scandium yttrium gallium nitride (ScYGa2N4) (Pm, monoclinic)
functional: PET-OMat-S (machine-learned potential)
mean atomic volume: 13.9 Å3/atom

ordered Mg0.625Zn0.375S (R3m, rhombohedral), pressurized to 10 GPa
functional: MACE-MPA-0 (machine-learned potential)
mean atomic volume: 15.8 Å3/atom

niobium tungsten molybdenum selenide (NbW2MoSe8) (Pmm2, orthorhombic)
functional: rev-vdW-DF2
mean atomic volume: 20.9 Å3/atom

HfSi3C2Ge2 (Cm, monoclinic)
functional: DFT (PBE)
mean atomic volume: 15.0 Å3/atom

PbSi4C7 (P-6), at 2 GPa
functional: PET-OMat-S+D3(BJ) (machine-learned potential)
mean atomic volume: 12.6 Å3/atom

indium antimonide (Immm, orthorhombic)
functional: DFT-LDA
mean atomic volume: 26.2 Å3/atom
measured: InSb (F-43m): volume = 33.98 Å³/atom (diffraction)

delafossite CuScO2 (R-3m)
functional: r2SCAN meta-GGA
mean atomic volume: 12.7 Å3/atom
measured: volume = 12.75 Å³/atom (diffraction)

Hf6C5 (C2/m)
functional: PET-OMat-S (machine-learned potential)
mean atomic volume: 13.7 Å3/atom

ordered LiCl0.8Br0.2 (Immm, orthorhombic), (010) in-plane biaxial strain of +2.4%
functional: DFT (PBEsol)
mean atomic volume: 17.5 Å3/atom

VGe3 (Pm-3n), +0.8% uniaxial strain along [111]
functional: MACE-MPA-0 (machine-learned potential)
mean atomic volume: 15.5 Å3/atom

Ni-Zn-Sn compound NiZnSn8 (C222, orthorhombic)
functional: PET-MAD-S 1.6 (machine-learned potential)
mean atomic volume: 24.2 Å3/atom

NaIO2Br2 (Cmcm)
functional: SevenNet-0 (machine-learned potential)
remark: doubtful: it relaxed to a cell whose proportions differ from the given one's by over 8%
mean atomic volume: 27.5 Å3/atom

Hf3NbO8 (Amm2)
functional: DFT (PBE)
mean atomic volume: 11.3 Å3/atom

BiSb (R3m), +1.5% uniaxial strain along [0001]
functional: DFT (PBEsol)
mean atomic volume: 34.0 Å3/atom

Ti-Ag-Al compound Ti7Ag3Al4 (P4mm, tetragonal)
functional: DFT (PBE)
mean atomic volume: 16.6 Å3/atom

ordered PbS0.5Se0.5 (R-3m, rhombohedral)
functional: DFT (PBEsol)
mean atomic volume: 27.0 Å3/atom